Simulation summary

Q: What does DFT (LDA) give for Cd2Mn2SeTe3 (P3m1) (on the lattice of Cd2Zn2SeTe3)?
A: The net spin moment is 1.24 Bohr magnetons per atom.

Q: What does PBEsol+SOC give for orthorhombic Y₂MnCo₂ (Immm)?
A: The net spin moment is 0.59 Bohr magnetons per atom.

Q: What does PBEsol+U give for monoclinic Na₂AuCoO₄ (Pm)?
A: The net spin moment is 0.00 Bohr magnetons per atom.

Task: estimate the hybrid DFT (HSE06) result for tetragonal MnFeAl₂ (P4/mmm) ((100) in-plane biaxial strain of -1%).
Answer: net spin moment 1.49 Bohr magnetons per atom
As measured, unstrained MnFeAl2 (alloy, Pm-3m) has a saturation moment per atom of 0.44 μB (2 K, SQUID).

Q: What does DFT (r2SCAN) give for V2Mn3Si (R-3m) (remark: doubtful)?
A: The net spin moment is 0.60 Bohr magnetons per atom.

Q: What does OFR2 give for L12 MnPt₃ (Pm3̄m)?
A: The net spin moment is 1.07 Bohr magnetons per atom.
Measurements on it find a net moment of 1.01 μB/atom (give or take 0.08, on a bulk sample).

Q: What does DFT (LDA) give for tetragonal Mn₂CoZn (P4mm) (under an applied pressure of 10 GPa)?
A: The net spin moment is 1.35 Bohr magnetons per atom.

Task: estimate the HISS result for monoclinic NiCo₅ (P2/m) (remark: doubtful: the cell isn't fully relaxed).
Answer: net spin moment 1.83 Bohr magnetons per atom